First-principles data

When CsSc4Ir12Be2Ge2 (space group I4/mmm) is calculated with r2SCAN, the volume is 16.9 Å³/atom. We ran HSE06+D3 on Cd7Zn2(OH)Se2S6Cl (space group Cmc21) and found that its volume is 22.5 Å³/atom. We ran r2SCAN on antiperovskite Ca3BiN (space group Pm-3m) and found that its volume is 23.3 Å³/atom. Experimentally, it has a volume of 23.36 Å³/atom (diffraction). When ScCu4P2 (space group P42/mnm) is calculated with LDA, the volume is 12.6 Å³/atom. When TaW2ReAs (space group P4/nmm) is calculated with r2SCAN, the volume is 16.1 Å³/atom. When TlAs (space group P-3m1) is calculated with r2SCAN+rVV10, the volume is 27.0 Å³/atom. We ran r2SCAN+rVV10 on Mo2O3(AsO4)2 (space group P4/n) and found that its volume is 14.7 Å³/atom. When YThBe2Si2 (space group P-3m1) is calculated with r2SCAN, the volume is 18.3 Å³/atom. When Sr2La6Mg4Ge4O23 (space group P1) is calculated with r2SCAN+U, the volume is 12.1 Å³/atom. We ran PBEsol on Ti2NbN4 (space group Cmmm) and found that its volume is 10.7 Å³/atom. When La4RuGaTe2 (space group R-3m) is calculated with r2SCAN, the volume is 31.6 Å³/atom. We ran LDA on Mg2HfTi2CN4 (space group R3m) and found that its volume is 10.0 Å³/atom. We ran r2SCAN on RhPdIn2 (space group Fm-3m) and found that its volume is 16.9 Å³/atom. We ran r2SCAN+D4 on NbMoSb3Se2S2 (space group P-1) and found that its volume is 24.3 Å³/atom. We ran r2SCAN on RbScHf2Se6 (space group P-31m) and found that its volume is 32.4 Å³/atom. We ran r2SCAN+rVV10 on Mg2PdGeO6 (space group R3) and found that its volume is 10.0 Å³/atom.